Computed values

Formula & Symmetry & Case & Method & Result & observed \\
\hline
AgCdMgSc3 & I4/mmm & biaxial ε∥ = +2%, (110) plane & DFT-HSE06 & volume per atom 22 Å³/atom & - \\
FeNi6Sb & P4/mmm & - & PET-OMat-S (machine-learned potential) & enthalpy of formation -0.1 eV atom⁻¹ & - \\
Co2FeNi9 & P4/mmm & - & optPBE-vdW & volume per atom 11 Å³/atom & - \\
Ba4Ga3Ge & Pmm2 & - & MACE-MPA-0 (machine-learned potential) & lowest zone-center optical phonon frequency (negative if imaginary) 20.24 1/cm & - \\
HfPd2Cu & P4/mmm & - & WC & electronic density of states near the Fermi level (within about 0.2 eV) 0.314 states/eV per atom; average Fermi velocity 6.210 10⁵ m/s & - \\
PbAg2C2O6 & P-3 & - & r2SCAN+rVV10 & enthalpy of formation -1.1 eV atom⁻¹ & - \\
FeCo2Ga & Fm-3m & - & DFT-HSE06 & computed band gap 0.0 eV & band gap = 0 eV (metallic, no gap) \\
Mo4HfSiN2 & P-6m2 & - & DFT (LDA) & electronic density of states near the Fermi level (within about 0.2 eV) 0.753 states/eV per atom & - \\